DFT (r2SCAN) predicts that a hydrogen interstitial defect in PrCuGaGe₂ [I4mm, No. 107] (remark: 4f moments left out) has an Eb of one added H atom of -0.85 eV, a ΔV on adding one H atom of 10.4 Å³ and a change in total magnetization of the cell upon insertion of one H atom of 0.00 μB.

r2SCAN+rVV10 predicts that Ba₂Pt₂BCl₂ [I4/mmm, No. 139] has a formation energy of -1.66 eV atom⁻¹.

hybrid DFT (HSE06) predicts that cubic AgIn₅S₈ has a theoretical E_gap of 0.95 eV. In experiments on AgIn5S8 (Fd-3m), the band gap is 1.8 eV (300 K).

Our DFT code (PBE) gives Zr3Si5 on Si, doped to 1 × 10²⁰ cm⁻³ an electron SBH of -0.0981 eV, a work of separation of 2.32 J/m2, a depth of the electron chemical potential in the slab's own bands of 0.098 eV and a log₁₀ of the contact resistivity for p-type doping of -7.02 Ω cm².

DFT (r2SCAN) predicts that Ac₃Mg₃Ni₂Zn [P6̄2m, No. 189] has a mass per unit volume of 6.90 g/cc, an atomisation energy per atom of 3.13 eV atom⁻¹ and a total DOS at the Fermi energy of 0.626 per eV per atom.

DFT (PBE) gives YbB2 [P6/mmm] a volume of 11.6 Å³/atom. When it is measured, the volume is 11.38 Å³/atom (diffraction).

HSE06 defect energies in mass-action equilibrium gives a crystal of Cu₂O grown at anion share 0.3 and a temperature of 1100 °C, with lithium doping of 10^18.5 per cm³ a log10 of the compensating charge concentration in cm⁻³ of 15.44.

DFT (PBE) gives a surface with NC–Si(O)(O)–O–Si–H dimers at a strain of +1% a destabilisation due to strain and steric congestion of 0.63 eV per dimer and an electron removal energy of 6.80 eV.

DFT (PBE) predicts that TaNi2 [I4/mmm] has a formation energy of -0.34 eV atom⁻¹.

r2SCAN+rVV10 gives the (11-22) surface of Pa2N2Te [P-3m1] a work function φ of 2.87 eV.

VASP (PBEsol) predicts that SiGe grown at 700 °C with 5% Ge and In doping of 10^16.1 cm⁻³ has a base-10 logarithm of the hole concentration per cm³ of 16.41, a thermal ionisation energy of the acceptor of 0.0710 eV and a dopant supersaturation of 0.124 eV.

Our DFT code (PBEsol) predicts that Si: silicon with 1 B and 1 P added, and 4 Si removed, structure 5a31bc has an energy relative to the starting structure of -0.65 eV.

HSE06+D3 gives Rb₄Li₂BiSb [Pmma, No. 51] a formation energy of -0.50 eV atom⁻¹.

DFT (r2SCAN) gives AcIrInSn₂ [P4/nmm, No. 129] a magnetic moment of 0.00 Bohr magnetons per atom.

DFT (PBE) gives Y₂Fe [I4/mcm, No. 140] (treated as non-magnetic) a mass per unit volume of 5.54 g/cc, an atomisation energy per atom of 4.31 eV atom⁻¹ and a total DOS at the Fermi energy of 1.02 per eV per atom.

DFT (r2SCAN) predicts that a (0001)-oriented surface of KZr₃Se₄ [P6̄m2, No. 187] (another termination) has a surface energy σ of 0.85 J/m2.

PET-MAD corrected by r2SCAN, by classical dynamics gives TlBiF₄ [P4/mmm, No. 123] (element: F, temperature: 800, vacancies: 0) a log₁₀ D*_F (800 K, perfect crystal, MD with DFT-corrected potential, value or upper limit) of -4.84 cm²/s, a logarithm of the fluorine ion conductivity (or its upper limit) in the pristine crystal at 800 K of 0.26 log₁₀ of S/cm and an Arrhenius activation energy of fluorine diffusivity in the pristine bulk crystal from MD simulations using a DFT-corrected machine-learning potential of 0.23 eV.

hybrid DFT (HSE06) predicts that gallium orthoniobate (GaNbO₄) [C2/m, No. 12] has a theoretical minimum direct band gap of 5.44 eV.

GW (G0W0@r2SCAN) predicts that Sr₂GaNbO₆ [I4/m, No. 87] has a theoretical E_gap of 5.46 eV. In the lab, it shows a band gap of 3.8 eV (powder, diffuse reflectance).

DD-r2SCANH with spin-orbit coupling predicts that Rb₂Sn₂O₃ [R3̄m, No. 166] has a theoretical E_gap of 2.27 eV.

DFT (r2SCAN) gives CaNpO4 [C2/m] a volume of 12.7 Å³/atom.

HSE (33% exact exchange) defect energies in mass action gives a crystal of GaSb grown at anion share 0.4 and a temperature of 700 °C, with zinc doping of 10^19.6 per cm³ a base-10 logarithm of the hole concentration per cm³ of 19.60, a log10 of the compensating charge concentration in cm⁻³ of 14.02, a solid solubility as log10(atoms/cm³) of 20.44 and a dopant supersaturation of -0.461 eV.

HSE06+D3 gives BiBr3 [C2/m] a formation energy of -0.76 eV atom⁻¹. Measurements on BiBr3 (P21/c) find a formation enthalpy of -276.1 kJ/mol (298 K).

DFT (r2SCAN) gives PaSn2O4Cl [P4/mmm] a mass per unit volume of 7.19 g/cc, a decomposition energy (negative if stable) of -1 meV/atom and an atomisation energy per atom of 5.62 eV atom⁻¹.

DFT (r2SCAN) predicts that Pt5In3 [Immm] has a theoretical E_gap of 0.00 eV.

r2SCAN+rVV10 gives a (110)-oriented surface of HgZn₃S₄ [I4̄2m, No. 121] (against: water) an ionisation energy I at the semilocal level of 6.19 eV and a depth of the conduction band minimum below the vacuum level in semilocal DFT of 4.47 eV.

r2SCAN+rVV10 gives BaAlSi [P6₃/mmc, No. 194] a theoretical E_gap of 0.00 eV.

DFT (r2SCAN) gives YPt₂Sn [P6₃/mmc, No. 194] a mass per unit volume of 12.31 g/cc, a decomposition energy (negative if stable) of -32 meV/atom, an atomisation energy per atom of 5.77 eV atom⁻¹ and a total DOS at the Fermi energy of 0.44 per eV per atom.

DFT (r2SCAN) predicts that LaNiGe2 [Cmcm] has a formation energy of -0.81 eV atom⁻¹.

effective-mass theory with HSE06 parameters and dopant level gives phosphorus-doped SiC (dopant concentration 3×10¹⁶/cm³, strain +0.6%) an Eb of 43.3 meV and a root-mean-square radius of 3.02 nm.

RPBE predicts that a (101̄0)-oriented surface of SrNi₃Zn₂ [P6/mmm, No. 191] has an Ead of N using RPBE of -0.55 eV.

PBE barriers and bonds in kinetic Monte Carlo predicts that Pd on Pd(100) at −2% strain, at 530 K and 0.5 ML/s has a log₁₀ of the island number density in cm⁻² of 12.03 and an exposed seed fraction at a nominal coverage of 1 ML of 3.65 %.